Computed values

sphalerite TeZn, sheared by +3.6% between the [110] and [001] axes by DFT-LDA -> calculated smallest direct gap 0.954 eV [lab value: unstrained TeZn (cubic, F-43m): band gap 2.26 eV (300 K)]
CH4N2Te (P21212), at 0.5 GPa by DFT-LDA -> calculated smallest direct gap 1.884 eV
Al<sub>6</sub>InSb<sub>7</sub> (R3, #146) by HSEsol -> calculated smallest direct gap 1.900 eV, hole mass (harmonic mean over directions) 0.181 m_e
Ge<sub>2</sub>STe (R3m, #160), +1.5% (0001) biaxial strain by HSE06@PBE -> calculated smallest direct gap 0.445 eV
C6H18B3Cl6N3Si3 (R3c) by DD-RSH-CAM -> calculated smallest direct gap 8.902 eV
Ga<sub>2</sub>GeO<sub>6</sub>Zn (R3, #146), same cell size and shape as ZnIn<sub>2</sub>GeO<sub>6</sub> by sX-LDA -> calculated smallest direct gap 3.461 eV
Ag2ZnCl4 (Aem2) by hybrid DFT (HSE06) -> calculated smallest direct gap 3.175 eV
CaO<sub>5</sub>Si<sub>2</sub> (Cmcm, #63) by DFT (PBEsol) -> calculated smallest direct gap 4.488 eV
KAsN2 (Fd-3m) by hybrid DFT (HSE06) -> calculated smallest direct gap 1.976 eV, median energy of the optical transitions 9.082 eV
Cd<sub>2</sub>MgTe<sub>4</sub>Zn (R3m, #160), -0.75% (0001) biaxial strain by hybrid DFT (HSE06) -> calculated smallest direct gap 1.749 eV
C6Cl4O6Ru2 (C2/m), at 2 GPa by hybrid DFT (HSE06) -> calculated smallest direct gap 3.961 eV
As<sub>2</sub>BaO<sub>6</sub> (C2/c, #15), +1.5% strain along [001], no Poisson relaxation by hybrid DFT (HSE06) -> calculated smallest direct gap 4.926 eV, energy relative to the unstrained cell 1.328 meV/atom, uniaxial stress, positive in tension 2.370 GPa
Cd5MgSSe5 (P3m1) by PBE0 -> calculated smallest direct gap 2.407 eV, median energy of the optical transitions 6.915 eV
PtSSe<sub>3</sub>Sn (Pm, #6) by r2SCAN+rVV10 -> calculated smallest direct gap 1.044 eV
CH<sub>7</sub>P<sub>7</sub>O<sub>4</sub> (Pc, #7), +2% biaxial strain parallel to (100), zero out-of-plane strain by HSE06+D3 -> calculated smallest direct gap 2.135 eV, hole mass (harmonic mean over directions) 1.406 m_e, energy relative to the unstrained cell 0.452 meV/atom, mean in-plane stress, positive in tension 0.545 GPa
BaCF (C2/m, #12), sheared by +4.5% between the [100] and [010] axes by r2SCANh -> calculated smallest direct gap 4.455 eV
Ag4CuAuNb2Te8 (I-4m2), at 4.5 GPa by revPBE0 -> calculated smallest direct gap 2.470 eV
Sr3Sc4O9 (R3) by hybrid DFT (HSE06) -> calculated smallest direct gap 5.200 eV
Pb<sub>2</sub>Po<sub>2</sub>S<sub>3</sub>Sb<sub>2</sub> (P-3m1, #164) by hybrid DFT (HSE06) -> calculated smallest direct gap 0.409 eV
Hf2TiS4Se2 (P-3m1), on the lattice of Hf2SnS4Se2 by MGGAC -> calculated smallest direct gap 0.644 eV
SOBr2 (P21/m) by PBEsol+D3 -> calculated smallest direct gap 2.345 eV
β-BeO, +1% biaxial strain parallel to (001), zero out-of-plane strain by PBE0@PBE -> calculated smallest direct gap 9.636 eV [lab value: unstrained BeO (wurtzite, P63mc): band gap 10.6 eV]
K<sub>2</sub>NbO<sub>6</sub>Ta (R3m, #160) by GW (G₀W₀@r2SCAN) -> calculated smallest direct gap 3.576 eV
Na<sub>3</sub>SbSe<sub>4</sub> (I-43m, #217), same cell size and shape as Na<sub>3</sub>SbS<sub>4</sub> by PBEsol+D3(BJ) -> calculated smallest direct gap 0.615 eV